First-principles data

Formula, Space group, System, Functional, Remark, Result, measured
ScBrI2, C2/m, pressurized to 3 GPa, DSH, -, calculated band gap 2.84 eV, -
InB3AsSb3, P3m1, -, HSE06, -, formation energy 0.28 eV per atom, -
In2Al3PAs4, I-4m2, pressurized to 2 GPa, CAM-B3LYP, -, calculated smallest direct gap 4.490 eV, -
LuBrI2, P21/m, -, r²SCAN+D3(BJ), -, mean distance from Br to its 3 nearest neighbours 2.917 Å, -
NaZn2AlTe4, I-42m, -, HSE06, -, formation energy -0.68 eV per atom, -
In4GaP4Sb, Imm2, at 4.5 GPa, PET-MAD-S 1.6 (machine-learned potential), -, volume 24.6 Å³ per atom, -
BaSrIr4Ge4, Cmmm, -, HISS, -, volume 19.7 Å³ per atom, -
BaInGa2Ge, Imm2, -, HSE06, -, formation energy -0.39 eV per atom, -
Y2Ni2Ga, Immm, +1.5% (001) biaxial strain, optB86b-vdW, -, volume 18.5 Å³ per atom, -
Ti4O, Pm-3m, -, r²SCAN+rVV10, -, volume 14.2 Å³ per atom, -
Ga2AlN2P, P3m1, -, LAK, doubtful: it includes the strain energy of another functional's geometry, formation energy -0.57 eV per atom, -
MgRu2Ge2, I4/mmm, -, PBEsol, -, bulk modulus 140 GPa, -
2H-tungsten diselenide, -, under uniaxial strain of +3% in the [11-20] direction, rev-vdW-DF2, -, volume 21.0 Å³ per atom, unstrained WSe2 (P63/mmc): volume 20.15 Å³/atom (diffraction)
potassium azide (KN3), R-3m, -, PET-OMat-S (machine-learned potential), without LO-TO splitting, highest zone-center phonon 2165 cm⁻¹, "KN3 (I4/mcm): highest zone-centre phonon 2030 cm⁻¹ (powder, IR spectroscopy)"
HfMoS2Te2, P-6m2, -, rVV10, without LO-TO splitting, highest zone-center phonon 357 cm⁻¹, -
YSc2AlN4, R3m, -, r²SCAN, -, lattice constant a 3.189 Å; lattice constant c 31.05 Å; density 4.770 g/cm³; mean distance to the nearest neighbour 2.226 Å, -
SnSiGe2, P-4m2, -2.25% (001) biaxial strain, PBEsol, -, volume 23.9 Å³ per atom, -
LN-type zinc metastannate, -, under uniaxial strain of +2.25% in the [0001] direction, PBEsol, -, "energy relative to the unstrained cell 3.280 meV/atom; uniaxial stress, positive in tension 4.184 GPa", -
BaPb2F6, Immm, -, SevenNet-0 (machine-learned potential), -, formation energy -2.87 eV per atom, -
GaAl3P3Sb, Cm, -1% uniaxial strain along [010], GFN1-xTB (tight binding), without LO-TO splitting, highest zone-center phonon 405 cm⁻¹, -
LaPtSi3, I4mm, in the unit cell of LaPtGe3, r²SCAN, -, density of states within about 0.2 eV of the Fermi level 0.276 states/eV per atom, -
La2IrAg, R3m, -, PBEsol, -, bulk modulus 57 GPa, -
LuAl, Pm-3m, -, HSE06, -, elastic constant C44 79.02 GPa; Poisson's ratio (Hill average) 0.242, -
Mg2PI, R3m, -, r²SCAN+D3(BJ), doubtful: it includes the strain energy of another functional's geometry, formation energy -0.94 eV per atom, -